DFT results

formula  symmetry  system  measured  method  remark  result
Heusler NbRu2Al  -  uniaxially strained by +1.5% along [111]  unstrained NbRu2Al (Fm-3m): volume = 14.43 Å³/atom (diffraction)  HSE  -  volume per atom 14 Å³/atom
Na2CoSnO4  P2/m  -  -  SOGGA  -  magnetic moment per atom 0.4 μ_B/atom
Ti5Nb3  P4/mmm  -  -  r²SCAN+D3(BJ)-ATM  -  volume per atom 17 Å³/atom
K2MgSnS4  I-42m  -  -  TM  -  hole effective mass mh* harmonically averaged over directions 1.044 m_e
HfRuIrAl  F-43m  -  -  r²SCAN+rVV10  -  ΔEf -1.1 eV/atom
NbTa2Mo5  I4/mmm  -  -  MS-PBEl  doubtful: it includes the strain energy of another functional's geometry  ΔEf -0.1 eV/atom
TiSi4TaC6  P3m1  -  -  GGA-PBEsol  doubtful: the average over energy may be far from the value at the Fermi level itself, and can even change the other way  near-Fermi-level density of states (DOS, window half-width ≈ 0.4 eV) 0.175 states/eV per atom
InGeSb  R-3m  -  -  r²SCAN  -  volume per atom 31 Å³/atom
TiTe2  P63mc  -  TiTe2 (CdI2 type, P-3m1): density = 6.26 g/cm³ (X-ray diffraction)  rVV10  -  unit cell dimension a 3.813 angstrom; unit-cell edge length c 13.52 angstrom; ρ 5.912 g/cm³; mean NN distance 2.800 angstrom
Li2ThPbSe4  P2/m  -  -  GGA-PBEsol  -  ε(0) 30
MoGaSb  I4mm  -  -  HSE  doubtful: it includes the strain energy of another functional's geometry  ΔEf -0.1 eV/atom
ScAg2GaS4  I-4  -  -  MACE-MPA-0 (machine-learned potential)  -  volume per atom 24 Å³/atom
CdInGaSe2Te2  C2  2 GPa  -  GGA-PBEsol  -  calculated bandgap 0.9 eV
AuIn3As2Te2  P-4m2  8 GPa  -  r²SCAN+D4+SOC  -  volume per atom 27 Å³/atom
SnAs3  Pmm2  -  -  GGA-PBEsol  -  volume per atom 22 Å³/atom
Nb6IrSn  Pm-3  -  -  GGA-PBEsol  -  compression modulus 203 GPa